crystal  symmetry  theory  remark  result  measured
Sc6As2S  P-62m  r2SCAN  the magnetic order is undecided  max. atomic moment 0.21 μB; saturation magnetization 0.00 T; absolute value of the spin polarization at EF 0.00 %; energy of the lowest non-ferromagnetic order relative to the ferromagnetic state -1 meV per magnetic atom  -
CaLaMgWO6  Pc, monoclinic  r²SCAN+U  -  max. atomic moment 0.42 μB; saturation magnetization 0.10 T; energy of the lowest non-ferromagnetic order relative to the ferromagnetic state 1 meV per magnetic atom  -
HfFe6Ge6  P6/mmm  r2SCAN  -  max. atomic moment 2.52 μB; saturation magnetization 0.00 T; absolute value of the spin polarization at EF 0.00 %; energy of the lowest non-ferromagnetic order relative to the ferromagnetic state -34 meV per magnetic atom  ordered moment = 1.9 μB (for Fe, at a low temperature, by neutron diffraction, on a powder)
CuPdF4  P21/c, monoclinic  r2SCAN  the magnetic order is undecided  max. atomic moment 0.71 μB; saturation magnetization 0.15 T; energy of the lowest non-ferromagnetic order relative to the ferromagnetic state 1 meV per magnetic atom  -